Compound; Symmetry; Case; Theory; Remark; Result; expt.
Ag2CdZrS4; I-42m; -; PET-MAD-S 1.6+D3(BJ) (machine-learned potential); -; "Hill shear modulus 8.56 GPa; aggregate Young's modulus Y (VRH) 24.52 GPa; second-order elastic constant C11 69.86 GPa; second-order elastic constant C12 60.34 GPa; second-order elastic constant C13 55.29 GPa; second-order elastic constant C33 68.02 GPa"; -
In2AlP2As; P-3m1; -; r2SCAN+rVV10; -; electronic DOS in a window of about ±0.2 eV centered on the Fermi energy 0.404 states/eV per atom; -
1T-SnSe2; P-3m1; +2.25% uniaxial strain along [1-100]; PET-MAD-S 1.6+D3(BJ) (machine-learned potential); -; "κ_l,avg (300 K) 4.974 W m⁻¹ K⁻¹; basal-plane (⊥ c) lattice thermal conductivity at T = 300 K 6.849 W m⁻¹ K⁻¹; κ_L along the c axis at 300 K 1.223 W m⁻¹ K⁻¹; κ_l,avg (300 K, no isotope scattering) 5.051 W m⁻¹ K⁻¹"; unstrained SnSe2 (P-3m1): thermal conductivity = 6.9 W/(m K) (single crystal, in the basal plane, 300 K, laser flash), thermal conductivity = 0.9 W/(m K) (single crystal, along c, 300 K, laser flash)
CsKLi2ZrTe4; P2; -; PBEsol; -; incompressibility 14 GPa; -
L12 tantalum trialuminide; -; -; vdW-DF3-opt2; -; lowest optical phonon frequency at Γ (imaginary shown as negative) 190.5 1/cm; -
Nb4TaTi3Si4; C2/m; -; r2SCAN; doubtful: the cell and its end members may not have kept one structure; mixing energy relative to NbTiSi and NbTaSi in the I4/mmm structure -6.318 meV/atom; -
ordered Hf0.5Zr0.5RuAs; P-4m2; -; PBEsol; -; lowest optical phonon frequency at Γ (imaginary shown as negative) 82.83 1/cm; -
pyrite-type SiN2; -; under uniaxial strain of -2% in the [111] direction; PBEsol; without LO-TO splitting; top zone-centre optical mode 1056 1/cm; -
W3SnSe4Te4; Pmm2; -; TM; -; electronic DOS in a window of about ±0.4 eV centered on the Fermi energy 0.289 states/eV per atom; -
Cu2CdSnS2Te2; Fmm2; -; HSE06; -; cell volume per atom 25.8 Å^3/atom; -
V5Fe; Cmmm; -; PBEsol; -; electronic DOS in a window of about ±0.2 eV centered on the Fermi energy 0.952 states/eV per atom; -
ordered CuIn0.5Ga0.5S2; I-4; sheared by +1.8% between the [001] and [110] axes; HISS; -; "calculated lowest direct band-gap energy E_dir 2.367 eV; total energy per atom referenced to zero strain 0.964 meV/atom; shear stress component 0.860 GPa"; -
SnPtS2TeSe; C2/m; -; r2SCAN+D3(BJ); -; "highest phonon frequency at q = 0 for the cell used in the calculation 313.0 1/cm; mixing energy relative to SnPtS2Te2 and SnPtS2Se2 in the P2/m structure -0.478 meV/atom"; -
Cu2GeS3 (copper germanium sulfide); Imm2; -; HSE06; -; cell volume per atom 18.6 Å^3/atom; -
Ba2CdWO6; I4/m; -; MS-PBEl; doubtful; harmonic average of the effective mass of holes over crystal directions 1.031 mₑ; -
Rb2YScSe2S2; P2/m; -; vdW-DF2; -; "polycrystalline longitudinal elastic wave velocity v_l 4.438 km/s; polycrystalline transverse sound velocity 2.596 km/s; elastic Debye temperature θ_D 278.2 K"; -